Computed values

At the HSE03 level, Sn (space group P6/mmm, hexagonal) shows a density of states within about 0.2 eV of the Fermi level of 0.462 states/eV per atom and a mean Fermi velocity of 14.97 10⁵ m/s.
According to DFT-r2SCAN, IrAgCu2Ga4 (space group P3m1, trigonal) (on the lattice of IrAgCu2Al4) has a density of states within about 0.2 eV of the Fermi level of 0.211 states/eV per atom.
According to LDA+U, TmMn2Ge2 (space group I4/mmm, tetragonal) has a density of states within about 0.2 eV of the Fermi level of 1.155 states/eV per atom, a spin polarisation near the Fermi level of -49.88 % and a largest spin moment on one atom of 1.865 μB. Measurements on it find an ordered moment of 6.63 μB (polycrystal, for Tm, 2 K, neutron powder diffraction).
According to DFT-r2SCAN, TiAuAl (space group P63/mmc, hexagonal) has a density of states within about 0.2 eV of the Fermi level of 0.863 states/eV per atom.
At the DFT-PBEsol level, A15 Nb3Ir (+0.5% uniaxial strain along [111]) shows a density of states within about 0.2 eV of the Fermi level of 0.676 states/eV per atom, an energy relative to the unstrained cell of 0.276 meV/atom and a uniaxial stress, positive in tension of 1.134 GPa.
According to PBEsol+SOC, Ti3Nb3Pb2 (space group R32, rhombohedral) has a density of states within about 0.2 eV of the Fermi level of 1.588 states/eV per atom, a largest spin moment on one atom of 0.129 μB and a largest orbital moment on one atom, in size of 0.002 μB.
At the DFT (LDA) level, TaW2C2 (space group R-3m, rhombohedral) shows a density of states within about 0.2 eV of the Fermi level of 0.381 states/eV per atom.
According to rev-vdW-DF2, VSnPtSe6 (space group P3m1, trigonal) has a density of states within about 0.2 eV of the Fermi level of 0.371 states/eV per atom, a spin polarisation near the Fermi level of 71.63 % and a largest spin moment on one atom of 1.437 μB.